Simulation summary

We ran r2SCAN on the Sc-Pd-Ga compound Sc3PdGa5 in P-62m (no spin) and found that its V/N is 17 Å3/atom.
When CoPd2Te4 (cobalt palladium telluride) in C2/m is calculated with r2SCAN, the V/N is 22 Å3/atom.
As measured, CuBaSi2O6 (I41/acd) has a volume of 14.07 Å³/atom (293 K, diffraction). We ran r2SCAN on CuBaSi2O6 in Fmmm and found that its V/N is 15 Å3/atom.
We ran r2SCAN+U on Co4O3(AsO4)2 in P-1 and found that its V/N is 10 Å3/atom.
When CaSnN2 (calcium tin nitride) in I41/amd (no spin) is calculated with r2SCAN, the V/N is 13 Å3/atom.
We ran r2SCAN on the Co-Pt compound CoPt2 in Immm and found that its V/N is 14 Å3/atom.
In experiments on GaVCo2 (Fm-3m), the volume is 12.08 Å³/atom (diffraction). When L21 GaVCo2 is calculated with r2SCAN, the V/N is 12 Å3/atom.
We ran r2SCAN+rVV10 on Ag2Pd3Se4 in P21/c and found that its V/N is 19 Å3/atom.
We ran HSE06 on the Ba-Sr-Sn compound BaSrSn in Pnma and found that its V/N is 42 Å3/atom.
We ran r2SCAN on EuB2O3F2 in P21 and found that its V/N is 12 Å3/atom.
We ran r2SCAN on the Rh-Cd-Sn compound Rh8Cd5Sn3 in Pm-3m and found that its V/N is 16 Å3/atom.
When K2LiMgH6 in Fm-3m is calculated with r2SCAN, the V/N is 13 Å3/atom.